Calculated properties

| Formula | Symmetry | Case | Functional | Result | lab value |
|---|---|---|---|---|---|
| Be<sub>3</sub>TeSe<sub>2</sub>(010) slab | Imm2 | - | r2SCAN+rVV10 | surface energy 0.63 J/m² | - |
| AgGaTe<sub>2</sub> | Pna2<sub>1</sub> | temperature: 900, bands: hse06, carriers: electrons, doping: 19 | perturbation theory (r2SCAN) | electronic permittivity, as AMSET was given it 9.4 | - |
| Tl<sub>2</sub>Sb<sub>2</sub>O(PO<sub>4</sub>)<sub>2</sub> | Cm | - | DFT (r2SCAN) | net magnetic moment 0.00 μB per atom | - |
| Gd2W2O9 | P21/c | - | hybrid DFT (HSE06) | calculated band gap 4.74 eV | - |
| Hf<sub>3</sub>TiNi<sub>4</sub>Ge<sub>4</sub> | Pm | - | DFT (r2SCAN) | formation energy -0.74 eV per atom | - |
| CrTaO4 | Cmmm | - | r2SCAN+U | lowest optical vibration at Γ 70 cm⁻¹ | - |
| Hf<sub>4</sub>ZrAl<sub>3</sub>C<sub>7</sub> | P6<sub>3</sub>/mmc | - | r2SCAN, from the Fermi surface | mean plasma frequency 3.06 eV | - |
| Pt<sub>2</sub>TiO<sub>6</sub> | C2/m | temperature: 300, mass of: Ti, mass: 16.0 | Boltzmann equation in r2SCAN, with Ti's mass set to 16 | mean lattice thermal conductivity at 300 K by the Boltzmann equation in r2SCAN, with one element's mass changed 26.83 W/(m K); lattice thermal conductivity in its best direction at 300 K by the Boltzmann equation in r2SCAN, with one element's mass changed 55.83 W/(m K); lattice thermal conductivity in its worst direction at 300 K by the Boltzmann equation in r2SCAN, with one element's mass changed 8.35 W/(m K); ratio of the best direction's lattice thermal conductivity to the worst's at 300 K by the Boltzmann equation in r2SCAN, with one element's mass changed 6.69; mean lattice thermal conductivity with one isotope of each element at 300 K by the Boltzmann equation in r2SCAN, with one element's mass changed 27.01 W/(m K); mean width of the phonons, as a share of their frequency, at 300 K by the Boltzmann equation in r2SCAN, with one element's mass changed 3.35 % | - |
| ZnSc<sub>9</sub>N<sub>10</sub> | P-3m1 | - | DFT (r2SCAN) | formation energy -1.86 eV per atom | - |
| Be<sub>2</sub>PoTe | I-42d | temperature: 300 | Boltzmann equation in r2SCAN | mean lattice thermal conductivity in r2SCAN at 300 K 28.3 W/(m K); lattice thermal conductivity in its worst direction at 300 K by the Boltzmann equation in r2SCAN 28.25 W/(m K); ratio of the best direction's lattice thermal conductivity to the worst's at 300 K by the Boltzmann equation in r2SCAN 1.00; mean width of the phonons, as a share of their frequency, at 300 K by the Boltzmann equation in r2SCAN 0.40 %; share of the lattice thermal conductivity that is tunnelling between modes at 300 K by the Boltzmann equation in r2SCAN 1.00 % | - |
| K<sub>2</sub>Zn<sub>3</sub>Sn<sub>2</sub>Sb<sub>6</sub> | I-43m | temperature: 600, bands: hse06, carriers: holes, doping: 19 | AMSET without the carriers' screening of phonons (r2SCAN's bands fitted to HSE06's, with spin-orbit coupling) | share of polar phonons in the pure crystal's scattering of holes at 600 K 74 %; rate at which polar phonons scatter holes in the pure crystal at 600 K 52.5 per ps; conductivity with 10¹⁹ holes per cm³ at 600 K by AMSET 58 S/cm; Seebeck coefficient with 10¹⁹ holes per cm³ at 600 K by AMSET 502 μV/K | - |
| Bi2SnTe4 | R-3m | - | r2SCAN+rVV10 | bulk modulus 34 GPa | bulk modulus 35 GPa (synchrotron powder XRD in a diamond anvil cell) |